We ran PBE+D3 on the (0001) surface of ilmenite-type ZnSnO3 [R-3] (4.7 Å film) and found that its E_vac − E_VBM is 6.55 eV.

When a (010)-oriented surface of orthorhombic Al3P2As [#44] (17.6 Å slab) is calculated with DFT (PBE), the electron affinity is 4.41 eV.

When a (10-10)-oriented surface of trigonal Nb2CN [#164] (10.4 Å slab) is calculated with DFT-LDA (remark: doubtful: it includes the strain energy of another functional's geometry), the surface energy σ is 2.76 J m-2.

When a neutral W vacancy in TaWN2 [Imm2] (32-atom cell, from the pure elements) is calculated with DFT-LDA (remark: doubtful: it includes the strain energy of another functional's geometry), the formation enthalpy is -1.01 eV.

We ran revPBE on α-titanium [#194] and found that its average DOS within approximately ±0.4 eV of the Fermi level is 1.179 states/eV per atom.

When arsenic incorporated on the antimony sublattice (site 1 of 7) in monoclinic Al3Ga4Sb7 [#8] (substituted fraction x = 1/21) is calculated with DFT (PBE) (remark: doubtful: it includes the strain energy of another functional's geometry), the substitution energy E_sub is -0.44 eV.

We ran r2SCAN meta-GGA on an isolated sheet of indium monosulfide and found that its E_vac − E_VBM is 6.64 eV.

When Zn substituting for Al (site 1 of 2) in InAl2P3 [P3m1] (1 in 8) is calculated with DFT (PBE), the calculated width of the largest electronic gap close to E_F is 1.370 eV and the calculated occupied-unoccupied gap is 0.000 eV.

We ran HSE06@PBE on a (001)-oriented surface of monoclinic Ge4Si [#12] (H-passivated thin film, t = 11.0 Å) and found that its calculated smallest direct gap is 1.831 eV. When Si0.2Ge0.8 (hexagonal (lonsdaleite, 2H) random alloy, P63/mmc) is measured, the band gap is 0.57 eV (nanostructure, 4 K, photoluminescence).

When rhombohedral AlGaAsSb [#160] is calculated with PBEsol+D3(BJ), the calculated band gap is 0.00 eV.

We ran revPBE+D3(BJ) on sulfur incorporated on the nitrogen sublattice (site 2 of 3) in monoclinic B2NP [#8] (substituted fraction x = 1/6) (remark: doubtful: it includes the strain energy of another functional's geometry) and found that its substitution energy E_sub is 1.85 eV.

We ran r2SCAN meta-GGA on a neutral hydrogen interstitial defect in beta-tin silicon [#141] (32-atom simulation cell, with respect to the elemental phases) (remark: doubtful: it includes the strain energy of another functional's geometry) and found that its formation enthalpy is 0.81 eV.

We ran MACE-MPA-0+D3(BJ) (machine-learned potential) on W4S3O5 [Cm] and found that its bulk elastic modulus is 43 GPa.

When monoclinic Al2PAs [#8] is calculated with GFN1-xTB (tight binding), the atomic volume is 21.4 Å³/atom.

When monoclinic ZrHf2STe4Se [#8] is calculated with optB88-vdW, the average DOS within approximately ±0.4 eV of the Fermi level is 0.214 states/eV per atom.

We ran LDA (VWN) on the (111) surface of L12 Pd3Fe [Pm-3m] (9.0 Å film) (remark: doubtful: it includes the strain energy of another functional's geometry) and found that its surface energy σ is 1.92 J m-2.

We ran DFT (PBE) on a (100)-oriented surface of t-hafnium oxide (10.8 Å slab) and found that its electron affinity is 2.00 eV. As measured, HfO2 (phase not stated) has an electron affinity of 2.5 eV.

We ran WC on a (11-20)-oriented surface of rhombohedral Cd2SSe [#166] (7.8 Å slab) (remark: doubtful: the gap is so narrow that the bands may be crossed or inverted) and found that its calculated smallest direct gap is 0.135 eV.

We ran DFT (PBEsol) on tetragonal TaHfB2 [#123] and found that its calculated band gap is 0.00 eV.

When the (100) surface of FeB-type TiSi [Pnma] (16.1 Å film) is calculated with DFT (PBEsol), the surface energy σ is 2.60 J m-2.

We ran DFT (PBEsol) on a (110)-oriented surface of orthorhombic Ni3Pd [#47] (4.1 Å slab) and found that its surface energy σ is 1.98 J m-2.

We ran r2SCAN+D3(BJ) on an isolated sheet of tetragonal SnGeS4 [#88] (2-layer stack) and found that its electron band mass is 0.27 m_e.

When cerium incorporated on the calcium sublattice in rhombohedral CaB3C3 [#160] (substituted fraction x = 1/4) is calculated with DFT (PBEsol), the a is 7.241 Å, the length of lattice vector c is 4.559 Å, the average distance from the impurity site to the 12 nearest atoms is 2.701 Å and the relative change in volume per atom is -0.568 %.

We ran DFT (PBE) on rhombohedral Li4SrCTe [#160] and found that its formation energy is -0.20 eV/atom.